DFT results

[PBEsol] PdCd, (110)-oriented slab, ~11 Å thick, outermost Cd replaced by Zn: vacuum work function = 4.32 eV
[LDA] zircon-type scandium vanadate: calculated maximum gap around the Fermi energy = 2.600 eV, calculated HOMO-LUMO energy gap ΔE_HL = 2.600 eV [experiment: optical gap = 3.49 eV (77 K, lowest band of the luminescence excitation spectrum)]
[MS1] (11-20) RbSnInCl6 surface in P312, 3.5 Å slab: EA = 3.73 eV
[PBEsol] (100) BiInSe3 surface in Pnma, 9.8 Å slab: EA = 5.14 eV